Within r2SCAN+U, monoclinic NbTiYO$_6$ [P2$_1$/c, #14] is found to have an average volume per atom of 11.8 Å³/atom. The (101) surface of Ag2ZnSiTe4 [I-4] was studied in r2SCAN meta-GGA, where its surface energy equals 0.28 J/m^2. Within r2SCAN meta-GGA, Tl-2212 (Cu$_2$CaBa$_2$Tl$_2$O$_8$) (remark: with most of the surface rearranged) is found to have an elongation of the Wulff polyhedron of 1.08, an equilibrium crystal shape (ECS) flatness of 1, a Wulff area fraction of the main facet family of 66 %, an area-weighted mean surface energy from the Wulff construction of 0.742 J/m^2, a 5 nm particle formation energy of -1.592 eV/atom and a Wadell sphericity of the Wulff polyhedron of 0.95. Within r2SCAN+rVV10, the (102) surface of PdH6C4O4 [P21/m] is found to have a surface energy of 0.12 J/m^2. Within r2SCAN meta-GGA, the (214) surface of Ta5W3 [P4/mmm] is found to have a work function of 4.02 eV. Within GGA-PBEsol, Sc2BC2 [I4/mmm] is found to have a calculated VBM–CBM gap of 0.00 eV. Within r2SCAN meta-GGA, monoclinic Nb$_{24}$TmLa$_7$O$_{72}$ [Cm, #8] (remark: 4f moments left out) is found to have a total magnetic moment per atom of 0.00 Bohr magnetons per atom. triclinic NbHg$_7$Tl$_{16}$Te$_{16}$ [P1, #1] was studied in r2SCAN+rVV10, where its formation enthalpy equals -0.25 eV/atom. Within HSE06 hybrid DFT, rhombohedral ZnCd$_4$Te$_5$ [R3m, #160] is found to have a calculated minimum direct energy gap of 1.57 eV. Experimentally, ZnCd4Te5 (alloy, F-43m) has a band gap of 1.57 eV (300 K, optical transmission cut-on). Within HSE06 hybrid DFT, scheelite-type MoBaO$_4$ is found to have a calculated minimum direct energy gap of 5.59 eV. When it is measured, the optical gap is 4.3 eV (scheelite, powder, solid-state synthesis at 900 C, crystallite size 154 nm, UV-Vis absorption). rhombohedral PtSe [R$\bar{3}$m, #166] was studied in r2SCAN+rVV10, where its average volume per atom equals 19.6 Å³/atom. Rb2PbO3 [Cmc21] was studied in HSE06+D3, where its formation enthalpy equals -1.27 eV/atom. Within HSE06 hybrid DFT, SrZnB2O5 [C2] is found to have a calculated VBM–CBM gap of 5.47 eV. Within HSE06+D3, orthorhombic SnAg$_2$Te$_2$S [Cmc2$_1$, #36] is found to have a total magnetic moment per atom of 0.00 Bohr magnetons per atom. Within r2SCAN meta-GGA, monoclinic V$_3$Mn$_2$O$_8$(111) surface [C2/m, #12] is found to have a surface energy of 0.83 J/m^2. Within r2SCAN meta-GGA, trigonal V$_2$SmK$_2$RbO$_8$(0001) surface [P$\bar{3}$m1, #164] is found to have a surface energy of 0.40 J/m^2. G-phase Ni$_{16}$Ti$_6$Ge$_7$(110) surface (no spin) was studied in r2SCAN meta-GGA, where its surface energy equals 1.95 J/m^2. Within HSE06 hybrid DFT, cubic Hg$_3$S$_2$F$_2$ [I2$_1$3, #199] is found to have a calculated minimum direct energy gap of 3.38 eV and a calculated band gap including spin-orbit coupling of 3.23 eV. Within G₀W₀@r2SCAN (with r2SCAN's spin-orbit coupling added), monoclinic WLuN$_3$ [C2/c, #15] is found to have a calculated direct bandgap E$_g$,dir (G0W0 with SOC) of 3.33 eV and a calculated difference between the direct and fundamental band gaps (G0W0+SOC) of 0.14 eV. tetragonal Zn$_9$Ni$_2$Sm [I4$_1$/amd, #141] was studied in r2SCAN meta-GGA, where its average volume per atom equals 14.6 Å³/atom. A dilute Mg solute in Ta4NbC4 [I4/m] was studied in r2SCAN meta-GGA, where its solution energy of Mg equals 0.56 eV, its ΔH$_{sol}$(Mg) at saturation equals 0.56 eV and its change in supercell volume due to one Mg atom equals 1.6 Å^3. tetragonal In$_2$AgSc [P4/mmm, #123] was studied in r2SCAN meta-GGA, where its shear modulus equals 38 GPa and its modulus of elasticity in tension equals 97 GPa. Within r2SCAN+rVV10, monoclinic In$_2$ZnGeN$_4$ [Pc, #7] is found to have a density of 6.65 g cm⁻³, an E$_{hull}$ (compound itself excluded from the hull) of 15 meV atom⁻¹ and an atomization energy per atom of 4.04 eV/atom. monoclinic Ba$_2$CdB$_2$O$_6$ [C2/m, #12] was studied in an estimate of Ce³⁺'s light (r2SCAN+U ΔSCF and a learned potential's force constants, scaled to measurement), where its predicted energy of the 5d–4f luminescence of Ce³⁺ equals 3.07 eV.